Calculated properties

Task: estimate the GGA-PBEsol result for R-Nb2O5 (C2/m).
Answer: shortest distance from Nb to its first shell of neighbours 1.787 Å and longest distance from Nb to its first shell of neighbours 2.187 Å

Q: What does GGA-PBEsol give for AlNbC2 (P63mc) (on the lattice of GaNbC2)?
A: The lowest optical phonon at the zone centre (negative if imaginary) is 99.75 cm⁻¹.

Q: What does PBE+D3(BJ) give for WMoO4 (P-6m2) (+1% uniaxial strain along [1-100])?
A: The volume is 11.5 Å³ per atom.

Q: What does GGA-PBE give for CdHgSTe (R3m)?
A: The formation energy is -0.29 eV per atom.

Task: estimate the GGA-PBE result for Ti4CN3 (C2/m) (-2% biaxial strain in the (010) plane).
Answer: longest distance from Ti to its first shell of neighbours 2.142 Å and strain normal to the (010) plane 1.153 %

Q: What does LDA give for WHfV2O8 (Cmmm)?
A: The volume is 10.6 Å³ per atom.

Q: What does GGA-PBEsol give for CaAu5 (F-43m) (-1% biaxial strain in the (111) plane)?
A: The density of states within about 0.2 eV of the Fermi level is 0.318 states/eV per atom, the energy relative to the unstrained cell is 2.594 meV/atom and the mean in-plane stress, positive in tension is -2.165 GPa.

Q: What does r²SCAN give for Sn2GeSiO8 (Pmmm) (+1% biaxial strain in the (100) plane)?
A: The volume is 10.6 Å³ per atom.

Q: What does PET-OMat-S (machine-learned potential) give for WRuO4 (P-421m) (+2% biaxial strain in the (001) plane)?
A: The energy relative to the unstrained cell is 11.32 meV/atom and the mean in-plane stress, positive in tension is 7.846 GPa.

Q: What does SevenNet-l3i5 (machine-learned potential) give for Sc3GaO6 (R3)?
A: The volume is 11.5 Å³ per atom.

Q: What does GGA-PBEsol give for ScGa2AlN4 (Pm) (+2% uniaxial strain along [010]) (remark: doubtful)?
A: The hole mass (harmonic mean over directions) is 4.625 m_e.

Q: What does PET-OMAD-S (machine-learned potential) give for Sc3In3GaN7 (R3m) (+2.25% biaxial strain in the (0001) plane, other dimensions held)?
A: The energy relative to the unstrained cell is 16.44 meV/atom and the mean in-plane stress, positive in tension is 9.614 GPa.

Q: What does GGA-PBEsol give for CaMgTi2O6 (Imm2)?
A: The theoretical band gap is 2.38 eV.

In experiments on TiO2 (anatase, I41/amd), the smallest direct gap is 3.98 eV (experiment quoted from earlier work).
Q: What does HSE give for TiO2 (R32)?
A: The theoretical smallest direct gap is 5.392 eV.

Task: estimate the GGA-PBE result for YNbO4 (Cmmm).
Answer: formation energy -3.06 eV per atom

As measured, NaS (R-3m) at ambient pressure has a volume of 26.23 Å³/atom (diffraction).
Q: What does PET-OMAD-S (machine-learned potential) give for alpha-NaS (at 0.5 GPa)?
A: The volume is 21.8 Å³ per atom.

Task: estimate the GGA-PBEsol result for HfSi3C4 (P3m1).
Answer: formation energy -0.12 eV per atom

Task: estimate the r²SCAN result for RbFe3F10 (I-42m).
Answer: theoretical gap between filled and empty bands at the mesh's k-points, which can be wider than the band gap (0 if under 0.1 eV) 2.69 eV

In the lab, LaSb (Fm-3m) shows a volume of 33.93 Å³/atom (diffraction).
Task: estimate the r²SCAN result for rock-salt LaSb (Fm-3m).
Answer: volume 35.3 Å³ per atom

Q: What does LDA give for WReS3Se (P3m1)?
A: The density of states within about 0.4 eV of the Fermi level is 0.406 states/eV per atom.

Task: estimate the GGA-PBEsol result for Ca6PAsCl6 (P4/mmm).
Answer: formation energy -2.06 eV per atom

Task: estimate the r²SCAN result for Rb2Sc2Cr2O7 (P-3m1).
Answer: largest spin moment on one atom 2.410 μB

Task: estimate the WC result for LaTaO4 (P2/c) (-0.5% uniaxial strain along [001]).
Answer: hole mass (harmonic mean over directions) 1.826 m_e, energy relative to the unstrained cell 0.202 meV/atom and uniaxial stress, positive in tension -0.929 GPa

Q: What does GFN1-xTB (tight binding) give for Pb6SSe3Te2 (Pm) (-3% uniaxial strain along [001])?
A: The energy relative to the unstrained cell is 3.285 meV/atom and the uniaxial stress, positive in tension is -1.297 GPa.